MoWSe2Te2, atomically thin sheet by DFT-HSE06 → calculated maximum gap around the Fermi energy 1.605 eV, calculated occupied-unoccupied gap 1.605 eV
scheelite-type ScVO4 (I41/a) by mTASK → calculated maximum gap around the Fermi energy 3.337 eV, calculated occupied-unoccupied gap 3.337 eV [experimental value: ScVO4 (I41/amd): optical gap 3.49 eV (77 K, lowest band of the luminescence excitation spectrum)]
CuRbO (I4/mmm, tetragonal) by DFT-r2SCAN → calculated maximum gap around the Fermi energy 1.492 eV, calculated occupied-unoccupied gap 1.492 eV
RuNa4H6 (R-3c, rhombohedral), Rh-on-Ru substitution (Rh(Ru)), site fraction 1/4 by DFT (LDA) → calculated maximum gap around the Fermi energy 1.572 eV, calculated occupied-unoccupied gap 0.000 eV
RuSr2NaO6 (P21/c, monoclinic), neutral Sr-on-Na antisite (Sr(Na)), 40 atoms per supercell by DFT-PBEsol → calculated maximum gap around the Fermi energy 0.379 eV, calculated occupied-unoccupied gap 0.000 eV
PbTi2Ba3O9 (Amm2, orthorhombic), neutral native Pb interstitial (Pb(i)), 30 atoms per supercell by DFT-HSE06 → calculated maximum gap around the Fermi energy 0.327 eV, calculated occupied-unoccupied gap 0.000 eV
Al3Sc2YN6 (P-3m1, trigonal), C-on-N substitution (C(N)) (next to 6 Al), site fraction 1/24 by DFT-HSE06 → calculated maximum gap around the Fermi energy 0.869 eV, calculated occupied-unoccupied gap 0.869 eV, net spin magnetization integrated over the cell 1 Bohr magnetons, largest atomic spin magnetic moment 0.310 Bohr magnetons
Pb7Se6Te (P-1), neutral Pb vacancy (site 4 of 4), 28-atom cell by DFT-HSE06 → calculated maximum gap around the Fermi energy 0.960 eV, calculated occupied-unoccupied gap 0.000 eV
BaH2SiP4O14 (P-1, triclinic), Ge-on-P substitution (Ge(P)) (site 2 of 2), site fraction 1/8 by DD-r2SCANH (remark: doubtful) → calculated maximum gap around the Fermi energy 5.443 eV
Al3As2Sb (Pm, monoclinic) by DFT-PBEsol → calculated maximum gap around the Fermi energy 0.852 eV, calculated occupied-unoccupied gap 0.852 eV
Cd3Zn3SSe5 (P1), neutral S interstitial, 24-atom cell by WC → calculated maximum gap around the Fermi energy 0.556 eV, calculated occupied-unoccupied gap 0.556 eV
Zn2Si2PAs3 (C2), Sn substituting for Si, 1 in 12 by DFT-PBEsol (remark: doubtful: the cell isn't fully relaxed) → calculated maximum gap around the Fermi energy 1.043 eV, calculated occupied-unoccupied gap 1.043 eV
Mg8C8GeN15 (R3m), close pair by HISS → calculated maximum gap around the Fermi energy 1.891 eV, calculated occupied-unoccupied gap 1.838 eV, net spin magnetization integrated over the cell 2 Bohr magnetons, largest atomic spin magnetic moment 0.242 Bohr magnetons
strontium orthogermanate (I4/mmm, tetragonal), neutral Sr vacancy (V(Sr)), 35 atoms per supercell by r2SCAN0 → calculated maximum gap around the Fermi energy 4.128 eV, calculated occupied-unoccupied gap 0.913 eV, net spin magnetization integrated over the cell 2 Bohr magnetons, largest atomic spin magnetic moment 0.459 Bohr magnetons
magnesium aluminate (I41/amd, tetragonal), Au-on-Al substitution (Au(Al)), site fraction 1/8 by TASK (remark: doubtful) → calculated maximum gap around the Fermi energy 3.286 eV
Zn3Cd2S2Se3 (Imm2, orthorhombic) by DFT-HSE06 → calculated maximum gap around the Fermi energy 2.014 eV, calculated occupied-unoccupied gap 2.014 eV